Simulation summary

W3Mo5N8 [P-6m2]; PET-OMAD-S (machine-learned potential); GH: 182.3 GPa; Hill-averaged Young's modulus: 466.6 GPa; stiffness matrix element C11: 545.2 GPa; stiffness matrix element C12: 236.5 GPa; stiffness matrix element C13: 242.1 GPa; stiffness matrix element C33: 664.2 GPa
tetrataenite (NiFe), 20 GPa; r²SCAN; net magnetic moment μ: 1.75 μ_B/atom; vs experimental value: NiFe (alloy, Fm-3m) at ambient pressure: saturation moment per atom = 1.64 μB (magnetic induction)
NaAgSc2Te4 [P4/mmm]; AM05 (remark: without LO-TO splitting); highest Γ-point phonon frequency: 245 cm^-1
LiHgB2C2 [P-3m1]; LDA; density of states N(E) averaged over approximately EF ± 0.2 eV: 0.235 states/eV per atom
Zr2CSn MAX phase; GGA-PBE; V/N: 18.1 Å3/atom
TiMo3C4 [C2/m]; GGA-PBEsol; density of states N(E) averaged over approximately EF ± 0.2 eV: 0.438 states/eV per atom
CsPbI2Br [P4/mmm], 1 GPa; PET-MAD-S 1.6 (machine-learned potential); V/N: 45.4 Å3/atom; vs experimental value: CsPbI2Br (P21/m) at ambient pressure: volume = 48.16 Å³/atom (295 K, diffraction)
W2Mo2Se5Te3 [P3m1], -3% [11-20] uniaxial strain, lateral dimensions fixed; rev-vdW-DF2 (remark: doubtful: the gap is so narrow that the bands may be inverted); conduction-band effective mass: 0.62 mₑ
Hg3SSe2 [I-4m2]; SevenNet-0 (machine-learned potential); GH: 9.95 GPa; Hill-averaged Young's modulus: 27.74 GPa; stiffness matrix element C11: 61.29 GPa; stiffness matrix element C12: 29.94 GPa; stiffness matrix element C13: 39.59 GPa; stiffness matrix element C33: 51.18 GPa
Hf4CP4 [I4/mmm], -3.6% biaxial strain in the (001) plane; PET-OMat-S (machine-learned potential); V/N: 22.9 Å3/atom
BaCaCd2O4 [P4/mmm], on the lattice of SrCaCd2O4; GGA-PBE; computed electronic band gap: 0.00 eV
NaAsF4 [R-3m]; PET-MAD-S 1.6 (machine-learned potential); ΔHf: -2.30 eV per atom
YLuV2O8 [I-4m2], +3% equibiaxial strain in (001); PET-OMAD-S+D3(BJ) (machine-learned potential); strain energy: 16.29 meV/atom; direction-averaged in-plane stress σip (positive for tension): 6.397 GPa
InSbOF5 [C2/m]; HSE06@PBE; computed electronic band gap: 1.33 eV
Mg2Pb [P-3m1]; LDA (remark: doubtful); average Fermi velocity: 10.42 10⁵ m/s
Cu3TaAs2I2 [Cmm2], at 3 GPa; r²SCAN0; computed electronic band gap: 1.69 eV
rock-salt CaO [Fm-3m], 9 GPa; PBE+D3(BJ); computed electronic band gap: 3.58 eV; vs experimental value: CaO (Fm-3m) at ambient pressure: band gap = 7.03 eV
CuP2SbSe6 [P-31c]; GLLB-SC (remark: doubtful); harmonic mean of the directional hole effective masses: 0.994 mₑ
NbWV2O8 [Cmm2], +2.4% equibiaxial strain in (100); GGA-PBEsol; maximum first-shell bond length around vanadium: 2.257 Å; (100) out-of-plane strain: -1.181 %
LuBiSc2O6 [R32]; MACE-MPA-0 (machine-learned potential); V/N: 13.0 Å3/atom
4H-SiC; LDA; static dielectric constant κ: 10.5; vs experimental value: static permittivity = 9.7 (4H, 300 K)
Mo2SSe3 [P-3m1], P-3m1 ordered phase, 5% dissimilar pairs; rev-vdW-DF2 (remark: doubtful: it includes the strain energy of another functional's geometry); ΔHf: -0.72 eV per atom
LaAlO3 [P-3m1]; GGA-PBEsol; density ρ: 5.695 g/cc; average nearest-neighbor distance ⟨dNN⟩: 2.118 Å; unit cell dimension a: 3.580 Å; lattice parameter c: 11.24 Å; average distance from the Al site to its 4 nearest neighbors: 2.035 Å; vs experimental value: LaAlO3 (perovskite, R-3c): density = 6.532 g/cm³ (from unit-cell volume)
ZrNbMo2N4 [P2/m]; GGA-PBEsol; bulk modulus: 329 GPa